Q: What does GFN1-xTB (tight binding) give for Bi3SbSeTe5 in R3m (at 0.5 GPa)?
A: The cell volume per atom is 29.1 Å³/atom.

Q: What does r²SCAN-L give for metacinnabar (mercury sulfide) ([111] axis strained uniaxially by -3.6%)?
A: The cell volume per atom is 26.4 Å³/atom.
In the lab, unstrained HgS (F-43m) shows a volume of 25.05 Å³/atom (diffraction).

Q: What does MACE-MPA-0 (machine-learned potential) give for Al<sub>3</sub>Ir<sub>2</sub>Ru<sub>4</sub>Ti<sub>3</sub> in P-3m1, trigonal?
A: The cell volume per atom is 14.3 Å³/atom.

Task: estimate the r²SCAN+D3(BJ) result for C<sub>8</sub>H<sub>4</sub>N<sub>2</sub>O<sub>2</sub> in P2<sub>1</sub>/c, monoclinic.
Answer: cell volume per atom 10.5 Å³/atom
Measurements on it find a volume of 10.21 Å³/atom (173 K, diffraction).

Task: estimate the LDA result for TaW<sub>5</sub> in C2/m, monoclinic.
Answer: cell volume per atom 15.7 Å³/atom

Task: estimate the PBEsol result for Rh6PdCu in C2.
Answer: cell volume per atom 13.4 Å³/atom

Q: What does rigid-ion Morse (force field) give for BaMg2Si2O7 in C2/c?
A: The cell volume per atom is 13.3 Å³/atom.
Experimentally, it has a volume of 13.19 Å³/atom (diffraction).

Q: What does Tersoff (force field) give for SiO2 in Cc (+0.75% biaxial strain in the (001) plane)?
A: The cell volume per atom is 16.0 Å³/atom.
As measured, unstrained SiO2 (Cc) has a volume of 14.65 Å³/atom (diffraction).